DFT results

ordered Ga0.4Al0.6P0.4Sb0.6 (space group #160), pressurized to 1.5 GPa by r2SCAN-L → cell volume per atom 25 Å3/atom
ordered CsZnAs0.5P0.5 (space group #12) by GGA-PBEsol → cell volume per atom 29 Å3/atom
Zr6ZnSn (space group #200) by SG4 → cell volume per atom 21 Å3/atom
Ba2AlTaO6 (space group #225), pressurized to 8 GPa by r2SCAN+D3(BJ)-ATM → cell volume per atom 12 Å3/atom
Sn2AsSe (space group #166) by DFT-LDA → cell volume per atom 24 Å3/atom
ZrNbTi2Si4 (space group Pm) by AM05 → cell volume per atom 15 Å3/atom
ZrCoBi (space group F-43m) by r2SCAN+SOC → cell volume per atom 20 Å3/atom
NbMo3CN (space group Imm2) by SevenNet-0 (machine-learned potential) → cell volume per atom 13 Å3/atom
RuRh3Sn8 (space group P422) by SevenNet-0 (machine-learned potential) → cell volume per atom 20 Å3/atom
SrMg4 (space group #69) by BEEF-vdW → cell volume per atom 30 Å3/atom [experiment: SrMg4 (P63/mmc): volume = 30.15 Å³/atom (diffraction)]
Ti2Os3P2 (space group R3m) by r²SCAN → cell volume per atom 14 Å3/atom
ordered BeS0.5Se0.5 (space group #115) by HSE → cell volume per atom 16 Å3/atom